When ZrW2O8 (P213) is measured, the C44 is 29.4 GPa (0 K, resonant ultrasound). With DFT (LDA), we obtain for ZrW<sub>2</sub>O<sub>8</sub> (P2<sub>1</sub>3, #198) a c<sub>33</sub> of 157 GPa, a c<sub>44</sub> of 22.9 GPa and a c<sub>66</sub> of 22.9 GPa.
Measurements on EuVO4 (I41/amd) find a = 7.236, c = 6.366 Å (powder XRD at ambient conditions). Calculations on EuVO<sub>4</sub> (I4<sub>1</sub>/amd, #141) with hybrid DFT (HSE06) yield an a of 7.244 angstrom and a cell length c of 6.340 angstrom.